Calculations on MoPt$_2$S$_5$Te in Cm with MACE-MPA-0 (machine-learned potential) (remark: doubtful: it includes the strain energy of another functional's geometry) yield an enthalpy of formation of -0.31 eV atom⁻¹.

Calculations on Na$_2$PtS$_2$ in Immm with PET-OMat-S+D3(BJ) (machine-learned potential) yield an enthalpy of formation of -0.94 eV atom⁻¹.

Calculations on ordered PbSe$_{0.5}$Te$_{0.5}$ in Pmn2$_1$ with MS2 (remark: doubtful: it includes the strain energy of another functional's geometry) yield an enthalpy of formation of -0.43 eV atom⁻¹.

Calculations on TiNbSi in Ima2 with mBEEF yield an enthalpy of formation of -0.63 eV atom⁻¹.

Calculations on CsHgBrICl in P2$_1$/m with DFT (PBEsol) yield an enthalpy of formation of -1.13 eV atom⁻¹.

Calculations on BaCaAs2 in P-6m2 with PET-OMAD-S (machine-learned potential) yield an enthalpy of formation of -1.07 eV atom⁻¹.

Calculations on SrPbZr$_3$O$_8$ in Cm with DFT (PBEsol) yield an enthalpy of formation of -3.03 eV atom⁻¹.

Calculations on VPt$_4$ in I4/m with rMS-RPBEl (remark: doubtful: it includes the strain energy of another functional's geometry) yield an enthalpy of formation of -0.42 eV atom⁻¹.

Calculations on ordered PbSe$_{0.25}$Te$_{0.75}$ in Cmmm with SevenNet-0 (machine-learned potential) yield an enthalpy of formation of -0.47 eV atom⁻¹.

With PET-MAD-S 1.6 (machine-learned potential), we obtain for AgSnCl$_3$ in R-3 an enthalpy of formation of -0.92 eV atom⁻¹.

Calculations on TaV$_3$Ga$_2$C$_2$ in P3m1 with LAK (remark: doubtful: it includes the strain energy of another functional's geometry) yield an enthalpy of formation of -0.54 eV atom⁻¹.

With r2SCAN+D3(BJ)-ATM, we obtain for a freestanding sheet of ZrSn$_3$Se$_8$ in P2/m (number of layers: 1) an enthalpy of formation of -0.61 eV atom⁻¹.

With rVV10, we obtain for PtGeS$_2$Se in C2/m an enthalpy of formation of -0.39 eV atom⁻¹.

Calculations on InP in P4$_2$/mnm with OFR2 (remark: doubtful: it includes the strain energy of another functional's geometry) yield an enthalpy of formation of -0.24 eV atom⁻¹. When InP (F-43m) is measured, the formation enthalpy is -75 kJ/mol, or -0.39 eV/atom (298 K, thermochemical tables).

Calculations on Cs$_6$K$_4$AgAuBi$_4$ in C2/m with PET-MAD-S 1.6 (machine-learned potential) yield an enthalpy of formation of -0.54 eV atom⁻¹.

Calculations on Fe2AlSi in P4/mmm with DFT (PBEsol) yield an enthalpy of formation of -0.56 eV atom⁻¹.